DFT results

Within PET-OMAD-S (machine-learned potential), scheelite SrWO4 in I41/a is found to have a Hill shear modulus of 30.34 GPa, an E_Hill of 79.45 GPa, a second-order elastic constant C11 of 116.7 GPa, a second-order elastic constant C12 of 63.87 GPa, a second-order elastic constant C13 of 42.48 GPa and a second-order elastic constant C33 of 100.2 GPa.
rhombohedral Zn2STe in R3m, no. 160 was studied in DFT-PBEsol, where its Hill shear modulus equals 27.46 GPa, its E_Hill equals 71.61 GPa, its second-order elastic constant C11 equals 102.6 GPa, its second-order elastic constant C12 equals 39.94 GPa and its second-order elastic constant C13 equals 36.68 GPa.
Within DFT-PBEsol, rock-salt caesium bromide is found to have a Hill shear modulus of 5.67 GPa, an E_Hill of 14.78 GPa, a second-order elastic constant C11 of 29.92 GPa, a second-order elastic constant C12 of 3.95 GPa, a second-order elastic constant C44 of 3.00 GPa and a highest Γ-point phonon frequency of the simulation cell of 75.43 1/cm. In experiments on CsBr (cubic, Pm-3m), the shear modulus is 8.8 GPa (293 K, polycrystal average from single-crystal data) and the Young's modulus is 23 GPa (293 K, polycrystalline average calculated from single-crystal elastic data).
Within DFT-PBEsol, wurtzite cadmium monosulfide in P63mc, no. 186 is found to have a Hill shear modulus of 17.34 GPa, an E_Hill of 47.56 GPa, a second-order elastic constant C11 of 86.06 GPa, a second-order elastic constant C12 of 52.58 GPa and a second-order elastic constant C13 of 45.48 GPa. In the lab, CdS (P63mc) shows a shear modulus of 15 GPa (hexagonal, polycrystal, 293 K), a Young's modulus of 45 GPa, a C11 of 90.7 GPa, a C12 of 52.08 GPa (wurtzite, single crystal, 300 K, adiabatic) and a C13 of 45.67 GPa (hexagonal, single crystal, 298 K).
Within DFT (LDA), trigonal trimagnesium diarsenide is found to have a Hill shear modulus of 26.29 GPa, an E_Hill of 68.68 GPa, a second-order elastic constant C11 of 106.4 GPa, a second-order elastic constant C12 of 51.43 GPa and a second-order elastic constant C13 of 30.53 GPa.
tetragonal MgZn3Se4 in I-42m, no. 121 was studied in PET-MAD-S 1.6 (machine-learned potential), where its Hill shear modulus equals 26.34 GPa, its E_Hill equals 68.50 GPa, its second-order elastic constant C11 equals 79.42 GPa, its second-order elastic constant C12 equals 45.69 GPa, its second-order elastic constant C13 equals 46.19 GPa and its second-order elastic constant C33 equals 79.19 GPa.
rhombohedral GaAlN2 in R-3m, no. 166 (uniaxially strained by +1.6% along [0001]) was studied in DFT-PBEsol, where its Hill shear modulus equals 170.9 GPa, its E_Hill equals 412.9 GPa, its second-order elastic constant C11 equals 537.1 GPa, its second-order elastic constant C12 equals 119.6 GPa and its second-order elastic constant C13 equals 58.55 GPa.
cubic Ba7Sr in Fm-3m, no. 225 was studied in PET-OMAD-S (machine-learned potential), where its Hill shear modulus equals 5.10 GPa, its E_Hill equals 12.42 GPa, its second-order elastic constant C11 equals 9.69 GPa, its second-order elastic constant C12 equals 6.14 GPa, its second-order elastic constant C44 equals 9.98 GPa and its highest Γ-point phonon frequency of the simulation cell equals 83.41 1/cm.